Computed values

Formula & Space group & System & Functional & Remark & Result & lab value \\
\hline
orthorhombic AlBGaP$_3$ & #44 & (010)-oriented surface, slab thickness = 7.2 Å & PBE+D3 & - & electron affinity 4.8 eV & - \\
rhombohedral InLuO$_3$ & #148 & - & DFT-PBEsol & - & static dielectric constant 14 & - \\
monoclinic ordered ZnS$_{0.6}$Te$_{0.4}$ & #5 & (100)-oriented surface, slab thickness = 17.8 Å & DFT-r2SCAN & - & calculated band gap 1.6 eV & - \\
tetragonal Cu$_2$Se$_4$SnZn & #121 & Bi substituting for Sn, substitution level 1/4 & DFT-PBE & - & substitution energy 0.8 eV & - \\
breithauptite (NiSb) & #194 & (10$\bar{1}$0)-oriented surface, slab thickness = 6.8 Å & PET-MAD-S 1.6 (machine-learned potential) & - & surface energy 0.9 J/m² & - \\
cubic O$_3$PbSi & #221 & - & DFT-PBEsol & - & formation energy -1.9 eV per atom & O3PbSi (monoclinic, P2/c): formation enthalpy = -1146 kJ/mol \\
brookite TiO2 & Pbca & - & SevenNet-l3i5 (machine-learned potential) & - & volume 11 Å³ per atom & volume = 10.72 Å³/atom (diffraction) \\
orthorhombic GeNiPd & #38 & - & DFT-PBE & - & formation energy -0.4 eV per atom & - \\
monoclinic Bi$_2$Sb$_4$Se$_3$Te$_6$ & #12 & two-dimensional crystal, 1 monolayer & PBEsol+D3(BJ) & - & hole mass (harmonic mean over directions) 0.523 m_e & - \\
trigonal ordered GaTe$_{0.25}$Se$_{0.75}$ & #156 & neutral interstitial H, 32-atom cell, μ$_i$ = μ$_i$(pure element) & rev-vdW-DF2 & doubtful: it includes the strain energy of another functional's geometry & formation energy 1.3 eV & - \\
ordered Sb$_2$Se$_{1.5}$Te$_{1.5}$ & - & two-dimensional crystal & DFT-PBE & doubtful & ionization potential 4.5 eV & - \\
monoclinic Hf$_2$O$_8$TiV & #8 & N substituting for O (next to 1 Hf, 1 Ti and 1 V), N doping level: 4.17% & DFT-PBEsol & - & net spin moment of the cell 2 μB; largest spin moment on one atom 0.896 μB & - \\
Pb2Si3Ge5 & Imm2 & - & PET-OMAD-S (machine-learned potential) & - & volume 25 Å³ per atom & - \\
tetragonal CoCu$_2$ & #139 & - & DFT-PBE & - & formation energy 0.1 eV per atom & - \\
orthorhombic As$_4$Sr$_3$ & #43 & (010)-oriented surface, slab thickness = 8.9 Å & SevenNet-l3i5 (machine-learned potential) & - & surface energy 0.4 J/m² & - \\
CsCl-type RuSi & #221 & (110)-oriented surface, slab thickness = 8.2 Å & DFT (LDA) & - & work function 5.2 eV & - \\